crystal & symmetry & case & functional & remark & result & observed \\
\hline
NbSiC$_{2}$ & P6$_{3}$mc, #186 & - & r²SCAN & - & formation energy 0.03 eV per atom & - \\
BiSnSbTe$_{4}$ & R3m, #160 & ultrathin sheet, 2 monolayers & HSE & - & calculated band gap 0.69 eV & - \\
LaOH & P4/nmm, #129 & - & r2SCAN+rVV10 & - & calculated band gap 2.71 eV & - \\
Y-Ag-In compound YAg$_{4}$In & F-43m, #216 & neutral In on the Ag site, supercell of 24 atoms & LDA & doubtful & density of states within about 0.4 eV of the Fermi level 0.293 states/eV per atom & - \\
MgZnO2 & R-3m & N substituting for O (next to 3 Mg and 3 Zn), 1 in 16 & LDA & doubtful: it includes the strain energy of another functional's geometry & substitution energy 4.84 eV & - \\
monoclinic ZrO$_{2}$(001) surface & P2$_{1}$/c, #14 & film thickness 5.2 Å & GGA-PBE & - & calculated band gap 3.99 eV & bulk ZrO2 (P21/c): band gap 5.5 eV \\
VGeSn(010) surface & Fdd2, #43 & film thickness 4.5 Å & r²SCAN & - & net magnetic moment 0.13 μB per atom & - \\
chalcopyrite GaCuSe$_{2}$ & I-42d, #122 & Hg atom occupying a Cu lattice site, site fraction 1/8 & GGA-PBEsol & - & lattice constant a 5.640 Å; lattice constant c 11.20 Å; mean distance from the doped site to its 4 nearest neighbours 2.645 Å; change in volume per atom 3.412 % & - \\
Ru-Cu-Al compound RuCuAl & F-43m, #216 & Sn atom occupying an Al lattice site, site fraction 1/8 & GGA-PBE & - & lattice constant a 5.711 Å; mean distance from the doped site to its 4 nearest neighbours 2.534 Å; change in volume per atom 1.714 % & - \\
SnSi$_{2}$Ge$_{3}$(11-20) surface & P3m1, #156 & 6.1 Å film with H-terminated surfaces & LDA & doubtful: it includes the strain energy of another functional's geometry & surface energy relative to the bulk and H2 molecules 0.066 J/m² & - \\
cubic GaMo$_{4}$S$_{8}$(001) surface & - & film thickness 4.8 Å & r2SCAN+D3(BJ)-ATM & doubtful: it includes the strain energy of another functional's geometry & surface energy 0.64 J/m² & - \\
Co-Fe compound CoFe & Cmmm, #65 & (010) face, film thickness 8.1 Å & GGA-PBE & - & work function 4.86 eV & - \\
Ag-Al compound Ag$_{2}$Al$_{3}$ & - & (001) surface slab, around 10 Å in thickness, indices relative to the ordered structure's axes, outermost Al exchanged for Ga & GGA-PBE & - & mean distance to the nearest neighbour 2.700 Å; height between the outermost atoms 8.425 Å; distance from a replaced site to the nearest atom of the rest of the film 2.733 Å & - \\
ordered BiSbSe$_{0.5}$S$_{0.5}$Te$_2$ & Cm, monoclinic & - & PBE+D3(BJ) & - & mean spacing of the layers 9.720 Å & - \\
Zn5S2Te3 & R3m & (11-20) surface, 4.1 Å film & GGA-PBEsol & - & mean distance to the nearest neighbour 2.372 Å; distance between the film's outermost nuclei 2.839 Å; shortest distance between two atoms 2.244 Å & - \\
HfNbN2 & P3m1 & neutral Nb vacancy, 36-atom cell & GGA-PBEsol & doubtful: the average over energy may be far from the value at the Fermi level itself, and can even change the other way & density of states within about 0.4 eV of the Fermi level 0.341 states/eV per atom & - \\
Nb$_{3}$Ta$_{5}$C$_{2}$N$_{2}$ & Pm, #6 & - & LDA & doubtful: it includes the strain energy of another functional's geometry & formation energy -0.85 eV per atom & - \\
In2GaAlO6 & R3 & - & PBE+D3(BJ) & - & mean electron effective mass 0.24 electron masses & - \\
niobium vanadium nitride NbVN$_{2}$ & P-6m2, #187 & (11-20) face, film thickness 8.6 Å & GGA-PBEsol & - & work function 4.01 eV & - \\
Mo$_{2}$SeS$_{3}$ & Cm, #8 & ultrathin sheet, 2 monolayers & GGA-PBE & doubtful & electron affinity 3.87 eV & - \\
diamond-cubic Ge & Fd-3m & - & GGA-PBEsol & - & volume 22.9 Å³ per atom & volume 22.64 Å³/atom (298 K, diffraction) \\
tungsten platinum telluride WPtTe$_{4}$ & P2$_{1}$/m, #11 & - & r2SCAN+D3(BJ) & - & formation energy -0.18 eV per atom & - \\
Zr$_{4}$Hf$_{4}$SiCN$_{6}$ & P2/m, #10 & - & r²SCAN & - & density of states within about 0.4 eV of the Fermi level 0.299 states/eV per atom & - \\
SnGeSi$_{6}$O$_{16}$ & C2, #5 & - & PBE+D3(BJ) & doubtful: it includes the strain energy of another functional's geometry & energy of mixing from GeSi3O8 and SnSi3O8 in the C2 structure 2.360 meV/atom & - \\